Computed values

With RPBE, we obtain for SnGeSi<sub>4</sub>O<sub>12</sub> (No. 5) ((001) in-plane biaxial strain of -2.4%, no out-of-plane cell relaxation) a calculated energy band gap of 3.90 eV.

Calculations on Hg<sub>2</sub>BrI (No. 107) ((110) in-plane biaxial strain of +3%, no out-of-plane cell relaxation) with LDA yield a directional harmonic mean hole mass ⟨1/m<sub>h</sub>*⟩⁻¹ of 0.516 m0, a strain-induced change in total energy of 14.71 meV atom⁻¹ and a mean in-plane stress σ<sub>∥</sub> (positive = tensile) of 2.324 GPa.

Calculations on NbSSe (No. 186) (at the lattice parameters of MoSSe) with LDA yield a density of electronic states g(E) within roughly 0.2 eV on either side of the Fermi level of 0.912 states/eV per atom.

With PBE+U, we obtain for NaMnO<sub>2</sub> (No. 2) a maximum atom-resolved spin moment of 3.802 μB. As measured, it has an ordered moment of 2.92 μB (for Mn, neutron powder diffraction).

Calculations on GeSiO<sub>4</sub> (No. 113) with GW (G₀W₀@PBE) yield a calculated E<sub>g</sub>^dir of 5.493 eV.

With PET-OMAD-S (machine-learned potential), we obtain for Cu<sub>2</sub>ZnO<sub>4</sub> (No. 88) (+1% (110) biaxial strain) a cell volume per atom of 10.2 A^3/atom.

Calculations on wurtzite SiC with AM05 yield a directional harmonic mean hole mass ⟨1/m<sub>h</sub>*⟩⁻¹ of 0.745 m0. Measurements on SiC (phase not stated) find a hole mass of 1 m_e.

With PBE, we obtain for filled skutterudite CaFe<sub>4</sub>Sb<sub>12</sub> (remark: doubtful) a density of electronic states g(E) within roughly 0.4 eV on either side of the Fermi level of 0.530 states/eV per atom and a spin polarization near E<sub>F</sub> of -60.88 %.

With PBEsol, we obtain for AuAl<sub>2</sub>Bi<sub>2</sub> (No. 15) (under uniaxial strain of +0.5% in the [001] direction) a calculated energy band gap of 0.00 eV.

Calculations on SnGeSi<sub>2</sub>O<sub>8</sub> (No. 10) with GW (G₀W₀@PBEsol) yield a calculated energy band gap of 4.23 eV.

Calculations on orthorhombic LaScO3 (Pnma) with PBEsol yield a density ρ of 5.875 g/cm3, an average nearest-neighbor distance of 2.147 Å, an a of 5.773 Å, a unit-cell edge length b of 8.047 Å, a cell length c of 5.642 Å and an avg. NN distance at the Sc site (6 neighbors) of 2.099 Å. Experimentally, it has a density of 5.786 g/cm³ (perovskite, from unit-cell volume) and a = 5.791, b = 8.095, c = 5.68 Å (diffraction, on the paper's own axes).

With PBEsol, we obtain for BaMn<sub>2</sub>Sb<sub>2</sub> (No. 139) (remark: not the ground state) a magnetization M of 1.41 μ_B/atom.